[PBEsol] CsCl-type zirconium cobalt (remark: not the ground state): volume = 15.5 Å³ per atom; vs experiment: volume = 16.29 Å³/atom (diffraction)